In3AlSb3As (Pmmm), +0.8% uniaxial strain along [100]; SevenNet-0 (machine-learned potential); average volume per atom: 27 Å³/atom
cubic perovskite BaNbO3; PBE; average volume per atom: 14 Å³/atom [measured: volume 13.18 Å³/atom (diffraction)]
TiMoS2Se2 (P3m1), +0.5% uniaxial strain along [11-20]; LDA; average volume per atom: 19 Å³/atom
SrSe2 (I4/mcm); WC; average volume per atom: 27 Å³/atom
Sn3SiGe2N6 (C2/m); r2SCAN; average volume per atom: 12 Å³/atom
Cd3SSe2 (Cm); PBE+D3(BJ); average volume per atom: 28 Å³/atom
WPI (P-6m2), at 1 GPa; PBE+D3(BJ); average volume per atom: 19 Å³/atom
HfMoFe2Sb2 (R3m), +1.5% biaxial strain in the (0001) plane; PET-OMAD-S (machine-learned potential); average volume per atom: 18 Å³/atom
rutile TiO2, +0.75% biaxial strain in the (100) plane; PBEsol; average volume per atom: 10 Å³/atom [measured: unstrained TiO2 (P42/mnm): volume 10.40 Å³/atom (diffraction)]
Ni3Fe (I4/mmm), +1.2% biaxial strain in the (001) plane; CHGNet 0.3.0 (machine-learned potential); average volume per atom: 11 Å³/atom [measured: unstrained Ni3Fe (Pm-3m): volume 11.14 Å³/atom (diffraction)]
TiMoRu6 (P-6m2), +1.6% biaxial strain in the (11-20) plane; PBE; average volume per atom: 15 Å³/atom
monoclinic BaBiO3 (C2/m), +1% biaxial strain in the (001) plane; PBEsol; average volume per atom: 17 Å³/atom [measured: unstrained BaBiO3 (C2/m): volume 16.42 Å³/atom (diffraction)]
KNbO3 (Pm-3m); PBEsol; average volume per atom: 13 Å³/atom [measured: KNbO3 (P4mm): volume 12.98 Å³/atom (diffraction)]
VCr2O6 (Cmmm); PET-OMat-S (machine-learned potential); average volume per atom: 10 Å³/atom
hcp Re; CHGNet 0.3.0 (machine-learned potential); average volume per atom: 15 Å³/atom [measured: volume 14.71 Å³/atom (diffraction)]
Zr2Si (I4/mcm), +4.5% biaxial strain in the (001) plane; PET-MAD-S 1.6 (machine-learned potential); average volume per atom: 21 Å³/atom [measured: unstrained Zr2Si (I4/mcm): volume 19.29 Å³/atom (diffraction)]
ZnGaAl (P4mm); PET-MAD-S 1.6 (machine-learned potential) (remark: doubtful: it relaxed to a cell whose proportions differ from the given one's by over 8%); average volume per atom: 17 Å³/atom
YScO3 (Pm-3m); r2SCAN; average volume per atom: 13 Å³/atom
Mg2SiO4 (I4/mmm), at 10 GPa; PET-OMAD-S (machine-learned potential); average volume per atom: 9 Å³/atom [measured: Mg2SiO4 (Pnma) at ambient pressure: volume 10.34 Å³/atom (diffraction)]
MgSnS2 (P-6m2); LDA; average volume per atom: 28 Å³/atom
isoferroplatinum (Pt3Fe); LDA (remark: not the ground state); average volume per atom: 14 Å³/atom [measured: volume 14.42 Å³/atom (diffraction)]
MgCd7O8 (Pm); PBEsol; average volume per atom: 16 Å³/atom
HfW2TiO8 (Pm), -3% uniaxial strain along [010]; PET-OMat-S (machine-learned potential) (remark: doubtful: it relaxed to a cell whose proportions differ from the given one's by over 8%); average volume per atom: 12 Å³/atom
Si4C (Cm); Tersoff (force field); average volume per atom: 16 Å³/atom
Tb2CoS4 (Fd-3m); PBE; average volume per atom: 24 Å³/atom
TaWN2 (P-6); PBEsol; average volume per atom: 11 Å³/atom
Cs4HfPbCl12 (R-3m); PBEsol; average volume per atom: 31 Å³/atom
Nb2Ti6Si7Ge (Pmmm), at 4 GPa; optB88-vdW; average volume per atom: 15 Å³/atom
LiMn2S4 (Fd-3m); MACE-MPA-0 (machine-learned potential); average volume per atom: 18 Å³/atom
ZrS2 (Fm-3m); PET-OMat-S (machine-learned potential); average volume per atom: 20 Å³/atom
LaPt2GeSn (Pmm2), -3% uniaxial strain along [001]; PBEsol; average volume per atom: 21 Å³/atom
PdBi (P6_3/mmc); LDA; average volume per atom: 22 Å³/atom [measured: volume 22.04 Å³/atom (diffraction)]